{"formula": "MnPd4CuGa2", "sg": "P4/mmm", "case": "at 3 GPa", "xc": "PBEsol+DMFT", "largest lasting moment of a d shell in the paramagnet [μB]": 3.872, "largest instantaneous moment of a d shell [μB]": 3.973}
{"formula": "tetragonal MnPtCu2", "sg": "P4/mmm, No. 123", "case": "at 5 gigapascals", "xc": "mTASK", "density of states within about 0.2 eV of the Fermi level [states/eV per atom]": 0.179, "mean Fermi velocity [10⁵ m/s]": 8.702, "spin polarisation near the Fermi level [%]": -5.80, "largest spin moment on one atom [μB]": 4.298}
{"formula": "trigonal HfMo2CrN4", "sg": "P3m1, No. 156", "xc": "r2SCAN meta-GGA", "volume [Å³/atom]": 10.3}
{"formula": "monoclinic C6Cl4S6Ru2", "sg": "C2/m, No. 12", "case": "at 2 gigapascals", "xc": "r2SCAN+rVV10", "lattice constant a [Å]": 12.45, "lattice constant b [Å]": 8.027, "lattice constant c [Å]": 8.452, "density [g/cm³]": 2.434, "mean distance to the nearest neighbour [Å]": 1.765}
{"formula": "hexagonal Mg2ZnBN3", "sg": "P63/mmc, No. 194", "xc": "HSE06 hybrid DFT", "calculated smallest direct gap [eV]": 2.091}
{"formula": "monoclinic Mn2Ag2AsS6", "sg": "C2/m, No. 12", "case": "C2/m-type order, 67% pairs of dissimilar atoms", "xc": "HSE06 hybrid DFT", "remark": "not the ground state", "net moment [μB/atom]": 0.64}
{"formula": "tetragonal Ba2Pt4GeSb3", "sg": "P-4m2, No. 115", "case": "+2.4% (110) biaxial strain", "xc": "vdW-DF-cx", "remark": "doubtful", "density of states within about 0.2 eV of the Fermi level [states/eV per atom]": 0.608}
{"formula": "W3MoO12", "sg": "Pmmm", "case": "+1.6% biaxial strain in the (010) plane", "xc": "vdW-DF", "energy relative to the unstrained cell [meV/atom]": 8.876, "mean in-plane stress, positive in tension [GPa]": 6.131}
{"formula": "CaAuGa6", "sg": "P4/mmm", "xc": "r2SCAN meta-GGA", "remark": "doubtful: the k-mesh, or the interpolation on it, may be too coarse", "density of states within about 0.2 eV of the Fermi level [states/eV per atom]": 0.277}
{"formula": "monoclinic Mg2Ge2Sb3P", "sg": "C2, No. 5", "xc": "MACE-MPA-0 (machine-learned potential)", "bulk modulus [GPa]": 45}
{"formula": "monoclinic Zr4NiSi4", "sg": "C2/m, No. 12", "xc": "PET-OMat-S (machine-learned potential)", "volume [Å³/atom]": 16.8}
{"formula": "tetragonal Sc2ZrPd", "sg": "P4/mmm, No. 123", "xc": "GGA-PBEsol", "energy of formation [eV/atom]": -0.45}
{"formula": "GaS", "sg": "R-3m", "case": "-1.2% uniaxial strain along [11-20]", "xc": "B3PW91", "calculated smallest direct gap [eV]": 3.080, "measured": "GaS (3-layer polytype, R-3m): band gap = 2.55 eV (film, room-temperature photoluminescence)"}
{"formula": "trigonal Ba2NiPtSe6", "sg": "P-3m1, No. 164", "xc": "PET-OMAD-S (machine-learned potential)", "lowest optical phonon at the zone centre (negative if imaginary) [cm⁻¹]": 16.53}
{"formula": "tetragonal LaRuPb", "sg": "P4/nmm, No. 129", "xc": "GGA-PBEsol", "bulk modulus [GPa]": 69}
{"formula": "trigonal Nb3MoAl2C2", "sg": "P3m1, No. 156", "xc": "GGA-PBEsol", "density of states within about 0.2 eV of the Fermi level [states/eV per atom]": 0.383, "shear modulus (Hill average) [GPa]": 122.6, "Young's modulus (Hill average) [GPa]": 301.9, "elastic constant C11 [GPa]": 332.9, "elastic constant C12 [GPa]": 88.32, "elastic constant C13 [GPa]": 134.6}
{"formula": "triclinic PN2Cl5", "sg": "P1, No. 1", "xc": "HSE06+D3", "calculated smallest direct gap [eV]": 4.479}
{"formula": "monoclinic PtGe2O4", "sg": "P21/c, No. 14", "xc": "r2SCAN+rVV10", "mean electron mass [m_e]": 0.43}
{"formula": "monoclinic MnCoPd2Ni2", "sg": "P2/m, No. 10", "case": "-1.5% strain applied along the [010] axis", "xc": "HSE06 hybrid DFT", "remark": "doubtful: the cell isn't fully relaxed", "calculated band gap [eV]": 0.00}
{"formula": "tetragonal Na2O", "sg": "I41/amd, No. 141", "xc": "GGA-PBEsol", "volume [Å³/atom]": 15.5, "measured": "Na2O (Fm-3m): volume = 14.25 Å³/atom (diffraction)"}
{"formula": "monoclinic CdPO2F", "sg": "P21/m, No. 11", "xc": "HSE06+D3", "volume [Å³/atom]": 14.3}
{"formula": "Ga2Mg5Bi", "sg": "I4/mmm", "case": "-0.8% biaxial strain in the (001) plane", "xc": "r2SCAN meta-GGA", "lattice constant a [Å]": 6.252, "lattice constant c [Å]": 8.705, "density [g/cm³]": 4.586, "mean distance to the nearest neighbour [Å]": 3.102, "shortest distance from Mg to its first shell of neighbours [Å]": 3.102, "longest distance from Mg to its first shell of neighbours [Å]": 3.126}
{"formula": "Na3Mn2BiO6", "sg": "C2", "xc": "GGA-PBEsol", "mean electron mass [m_e]": 1.62}
{"formula": "orthorhombic CoNi", "sg": "Pmma, No. 51", "case": "at 10 gigapascals", "xc": "DFT-LDA", "orbital moment of the most magnetic element [μB]": 0.067}